Calculated properties

compound & space group & system & observed & functional & remark & result \\
\hline
Al3As3N8 & Pm & neutral H interstitial, 28-atom cell, from the pure elements & - & DFT (PBE) & - & defect formation enthalpy ΔHf -0.96 eV \\
Ni2AsSb & P-6m2 & (11-20) surface, 7.5 Å film & - & DFT (r2SCAN) & - & vacuum work function 4.87 eV \\
orthorhombic elemental phosphorus (P) & Cmce & P(i)^× defect, vs. pure elements, 24 atoms/cell & - & MACE-MPA-0 (machine-learned potential) & doubtful: it includes the strain energy of another functional's geometry & defect formation enthalpy ΔHf 2.37 eV \\
(100) BCT-zinc monoxide surface & - & film 5.6 angstroms in thickness & ZnO (P63mc): electron affinity 4.2 eV (approximate) & WC & - & conduction band minimum below the vacuum level 3.95 eV \\
orthorhombic platinum digermanide (PtGe2) & Pnnm & Ga(Ge) defect, doped with 25% gallium and biaxially strained by +1% in the (100) plane & - & DFT (PBE) & - & average DOS within approximately ±0.4 eV of the Fermi level 0.450 states/eV per atom \\
monoclinic Hf2V2CN3 & C2/m & - & - & PET-OMAD-S (machine-learned potential) & - & cell volume per atom 10.1 Å³ per atom \\
RbF & Fm-3m & - & volume 22.43 Å³/atom (diffraction) & DFT-LDA & - & cell volume per atom 20.4 Å³ per atom \\
monoclinic tantalum diarsenide (TaAs2) & C2/m & (001) surface plane, film 20.2 angstroms in thickness & - & RPBE & - & vacuum work function 4.80 eV \\
rhombohedral Sn2Si3 & R3m & V(Si)^× defect (site 6 of 6), 30-atom cell, Si-rich growth conditions & - & DFT (PBEsol) & - & defect formation enthalpy ΔHf 1.54 eV \\
TaNbW2Se8 & Pmm2 & - & - & DFT (PBE) & - & average DOS within approximately ±0.4 eV of the Fermi level 0.379 states/eV per atom \\
orthorhombic In2GaAl2Sb5 & Imm2 & - & - & DFT (PBE) & - & bulk modulus B0 42 GPa \\
trigonal SiGe & P3m1 & B(Si) defect, 1 out of 18 & - & DFT (r2SCAN) & - & unit cell dimension a 3.876 Å; unit cell dimension c 6.399 Å; mean dopant–neighbour distance over the 4 closest atoms 2.123 Å; change in cell volume per atom -2.323 % \\